Calculated properties

In experiments on MnGa2Se4 (low-pressure tetragonal phase, I-4), the bulk modulus is 44 GPa (high-pressure X-ray diffraction). According to r²SCAN, MnGa2Se4 (space group I-42m) has a band-gap shift per unit pressure of 44.4 meV/GPa, a theoretical band gap volume deformation potential of -1.80 eV, a theoretical volume deformation potential of the minimum direct band gap of -1.60 eV, a volume scaling exponent of the magnetic moment of 0.06 and a bulk modulus under hydrostatic loading of 40.7 GPa.
At the r²SCAN level, ScNbNi$_{2}$Sn$_{2}$ (space group R3m, no. 160) shows a band-gap shift per unit pressure of 0.9 meV/GPa, a theoretical band gap volume deformation potential of -0.11 eV, a theoretical volume deformation potential of the minimum direct band gap of -0.90 eV and a bulk modulus under hydrostatic loading of 129 GPa.
At the r²SCAN+rVV10 level, Cs2SnI6 (space group Fm-3m) shows a band-gap shift per unit pressure of -204 meV/GPa, a theoretical band gap volume deformation potential of 2.83 eV, a theoretical volume deformation potential of the minimum direct band gap of 2.83 eV and a bulk modulus under hydrostatic loading of 13.9 GPa.
According to r²SCAN+rVV10, KSbSe2 (space group P-1) has a band-gap shift per unit pressure of -90.8 meV/GPa, a theoretical band gap volume deformation potential of 1.82 eV and a bulk modulus under hydrostatic loading of 20.1 GPa.
According to r²SCAN+rVV10, Rb$_{3}$SnBr$_{6}$ (space group R$\bar{3}$, no. 148) has a band-gap shift per unit pressure of -319 meV/GPa, a theoretical band gap volume deformation potential of 2.04 eV, a theoretical volume deformation potential of the minimum direct band gap of 1.72 eV and a bulk modulus under hydrostatic loading of 6.4 GPa.
Experiment gives AgGaTe2 (I-42d) a bulk modulus of 41.21 GPa (powder). According to r²SCAN+rVV10, chalcopyrite silver gallium telluride has a band-gap shift per unit pressure of 72.5 meV/GPa, a theoretical band gap volume deformation potential of -3.58 eV, a theoretical volume deformation potential of the minimum direct band gap of -3.58 eV and a bulk modulus under hydrostatic loading of 49.4 GPa.
At the r²SCAN level, Sr$_{2}$Ag$_{2}$SeSF$_{2}$ (space group P4mm, no. 99) shows a band-gap shift per unit pressure of 41.6 meV/GPa, a theoretical band gap volume deformation potential of -2.54 eV, a theoretical volume deformation potential of the minimum direct band gap of -2.54 eV and a bulk modulus under hydrostatic loading of 61.1 GPa.
According to r²SCAN, Ba$_{3}$TeO$_{6}$ (barium orthotellurate) (space group Fm$\bar{3}$m, no. 225) has a band-gap shift per unit pressure of 91.8 meV/GPa, a theoretical band gap volume deformation potential of -9.40 eV, a theoretical volume deformation potential of the minimum direct band gap of -9.40 eV and a bulk modulus under hydrostatic loading of 102 GPa.
According to r²SCAN+rVV10, tetragonal pentaerythritol (C$_{5}$H$_{12}$O$_{4}$) has a band-gap shift per unit pressure of 33.7 meV/GPa, a theoretical band gap volume deformation potential of -0.70 eV, a theoretical volume deformation potential of the minimum direct band gap of -1.39 eV and a bulk modulus under hydrostatic loading of 20.7 GPa.
At the r²SCAN+U level, CsMo(SO4)2 (space group P-3) shows a band-gap shift per unit pressure of 13.9 meV/GPa, a theoretical band gap volume deformation potential of -0.37 eV, a theoretical volume deformation potential of the minimum direct band gap of -1.40 eV, a volume scaling exponent of the magnetic moment of 0.00 and a bulk modulus under hydrostatic loading of 26.5 GPa.
At the r²SCAN+rVV10 level, Er$_{6}$CoBr$_{10}$ (space group P$\bar{1}$, no. 2) (remark: 4f levels left out; 4f moments left out) shows a band-gap shift per unit pressure of -35.0 meV/GPa, a theoretical band gap volume deformation potential of 0.86 eV, a theoretical volume deformation potential of the minimum direct band gap of 0.48 eV, a volume scaling exponent of the magnetic moment of 0.34 and a bulk modulus under hydrostatic loading of 24.6 GPa.
At the r²SCAN level, GaMo$_{4}$Se$_{8}$ (space group Imm2, no. 44) shows a band-gap shift per unit pressure of -16.3 meV/GPa, a theoretical band gap volume deformation potential of 1.36 eV, a theoretical volume deformation potential of the minimum direct band gap of 0.83 eV, a volume scaling exponent of the magnetic moment of 0.59 and a bulk modulus under hydrostatic loading of 83.4 GPa.
At the r²SCAN+rVV10 level, C$_{6}$H$_{16}$Cl$_{2}$N$_{2}$O$_{3}$ (space group P2$_{1}$, no. 4) shows a band-gap shift per unit pressure of -26.9 meV/GPa, a theoretical band gap volume deformation potential of 0.50 eV, a theoretical volume deformation potential of the minimum direct band gap of 0.50 eV and a bulk modulus under hydrostatic loading of 18.7 GPa.
At the r²SCAN+U level, ZnV$_{2}$O$_{4}$ (space group Cm, no. 8) shows a band-gap shift per unit pressure of -10.2 meV/GPa, a theoretical band gap volume deformation potential of 1.96 eV, a theoretical volume deformation potential of the minimum direct band gap of 2.09 eV, a volume scaling exponent of the magnetic moment of 0.24 and a bulk modulus under hydrostatic loading of 191 GPa.
Experiment gives AlPO4 (berlinite, P3121) a bulk modulus of 36 GPa (single crystal, isothermal, pressure derivative assumed 4, static compression). At the r²SCAN level, AlPO$_{4}$ (aluminium phosphate) (space group P2$_{1}$, no. 4) shows a band-gap shift per unit pressure of 130 meV/GPa, a theoretical band gap volume deformation potential of -2.02 eV, a theoretical volume deformation potential of the minimum direct band gap of -1.69 eV and a bulk modulus under hydrostatic loading of 15.5 GPa.
At the r²SCAN+U level, MnGe$_{2}$F$_{6}$ (space group C2/c, no. 15) shows a band-gap shift per unit pressure of 19.8 meV/GPa, a theoretical band gap volume deformation potential of -0.22 eV, a theoretical volume deformation potential of the minimum direct band gap of 1.48 eV, a volume scaling exponent of the magnetic moment of 0.00 and a bulk modulus under hydrostatic loading of 11.1 GPa.
According to r²SCAN+rVV10, C$_{24}$H$_{24}$CoN$_{6}$O$_{4}$ (space group P$\bar{1}$, no. 2) has a band-gap shift per unit pressure of -23.8 meV/GPa, a theoretical band gap volume deformation potential of 0.38 eV, a theoretical volume deformation potential of the minimum direct band gap of 0.32 eV, a volume scaling exponent of the magnetic moment of 0.00 and a bulk modulus under hydrostatic loading of 16.1 GPa.
According to r²SCAN, Rb$_{2}$SrP$_{2}$O$_{7}$ (space group C2/c, no. 15) has a band-gap shift per unit pressure of 90.3 meV/GPa, a theoretical band gap volume deformation potential of -4.15 eV, a theoretical volume deformation potential of the minimum direct band gap of -4.15 eV and a bulk modulus under hydrostatic loading of 46.0 GPa.
At the r²SCAN level, CsCa(NO$_{2}$)$_{3}$ (space group R3, no. 146) shows a band-gap shift per unit pressure of -43.1 meV/GPa, a theoretical band gap volume deformation potential of 1.26 eV, a theoretical volume deformation potential of the minimum direct band gap of 0.95 eV and a bulk modulus under hydrostatic loading of 29.1 GPa.
At the r²SCAN+U level, CsMnHP3O10 (space group C2) shows a band-gap shift per unit pressure of 33.1 meV/GPa, a theoretical band gap volume deformation potential of -1.95 eV, a volume scaling exponent of the magnetic moment of 0.14 and a bulk modulus under hydrostatic loading of 58.9 GPa.
According to r²SCAN+rVV10, Sn$_{2}$Se$_{3}$S (space group Pm, no. 6) has a band-gap shift per unit pressure of -31.8 meV/GPa, a theoretical band gap volume deformation potential of 0.78 eV, a theoretical volume deformation potential of the minimum direct band gap of 0.76 eV and a bulk modulus under hydrostatic loading of 24.6 GPa.
According to r²SCAN+rVV10, C$_{2}$H$_{3}$Cl$_{3}$ (trichloroethane) (space group Pnma, no. 62) has a band-gap shift per unit pressure of -172 meV/GPa, a theoretical band gap volume deformation potential of 1.50 eV, a theoretical volume deformation potential of the minimum direct band gap of 1.49 eV and a bulk modulus under hydrostatic loading of 8.7 GPa.
Experiment gives GaSb (F-43m) a bulk modulus of 56.5 GPa. Experiment gives GaSb (zincblende, F-43m) a pressure slope of the gap of 140 meV/GPa (300 K). According to r²SCAN+rVV10, GaSb (gallium antimonide) (space group P4$_{2}$/mnm, no. 136) has a band-gap shift per unit pressure of 10.4 meV/GPa, a theoretical band gap volume deformation potential of -0.53 eV, a theoretical volume deformation potential of the minimum direct band gap of -7.48 eV and a bulk modulus under hydrostatic loading of 50.9 GPa.
According to r²SCAN+rVV10, C$_{8}$H$_{14}$O$_{12}$Sr$_{2}$ (space group P2$_{1}$/c, no. 14) has a band-gap shift per unit pressure of -49.3 meV/GPa, a theoretical band gap volume deformation potential of 1.94 eV, a theoretical volume deformation potential of the minimum direct band gap of 1.65 eV and a bulk modulus under hydrostatic loading of 39.4 GPa.